Calculated properties

* wolframite-type gallium tantalate: G0W0 with spin-orbit coupling calculated bandgap energy 5.59 eV; vs measured: band gap 4.61 eV (powder, diffuse reflectance)
* Na3YBr6 [P21/c]: DD-r2SCANH with spin-orbit coupling calculated bandgap energy 7.04 eV